## In4ScLuS8 (C2/m, monoclinic), (010) in-plane biaxial strain of -2%
HISS results
computed band gap: 0.0 eV

## Au7Si (Fm-3m, cubic)
MACE-MPA-0 (machine-learned potential) results
shear modulus (Hill average): 7.50 GPa
Young's modulus (Hill average): 22.06 GPa
elastic constant C11: 134.2 GPa
elastic constant C12: 123.0 GPa
elastic constant C44: 9.17 GPa
Poisson's ratio (Hill average): 0.471

## Be2CaBa3N4 (Amm2, orthorhombic)
LAK results
volume: 20 Å³/atom

## TaO (P4/nmm)
optPBE-vdW results
density of states within about 0.2 eV of the Fermi level: 0.659 states/eV per atom
mean Fermi velocity: 3.727 10⁵ m/s

## AlGa6La (P4/mmm, tetragonal)
PET-MAD-S 1.6 (machine-learned potential) results
formation energy: -0.4 eV/atom

## Sn2GePb5 (Cmm2, orthorhombic)
LDA results
volume: 34 Å³/atom

## AgTeF6 (Fm-3m, cubic), (111) biaxial strain, ε∥ = +2.4%, ε⊥ = 0
vdW-DF-cx results
density of states within about 0.2 eV of the Fermi level: 0.181 states/eV per atom
energy relative to the unstrained cell: 6.325 meV/atom
mean in-plane stress, positive in tension: 1.872 GPa

## GaZnBa (Imm2, orthorhombic)
PET-OMat-S (machine-learned potential) results
shear modulus (Hill average): 9.78 GPa
Young's modulus (Hill average): 25.75 GPa
Poisson's ratio (Hill average): 0.317
longitudinal speed of sound in a polycrystal: 2.555 km/s
transverse speed of sound in a polycrystal: 1.324 km/s
elastic Debye temperature: 147.0 K

## GaLiSe2 (P-4m2, tetragonal)
rSCAN results
computed band gap: 1.7 eV
expt.: GaLiSe2 (Pna21): band gap 3.66 eV (at 80 K, from the optical absorption edge, on a single crystal)

## HgAg2SiSe3Te (Cm, monoclinic), (001) in-plane biaxial strain of +1.5%
PBEsol results
computed band gap: 0.0 eV

## FrRb3I4 (Cmmm)
TASK results
electron effective mass: 0.38 m_e

## In3GaN2As2 (Cm), -1% biaxial strain in the (010) plane
PBEsol results
energy relative to the unstrained cell: 2.122 meV/atom
mean in-plane stress, positive in tension: -1.685 GPa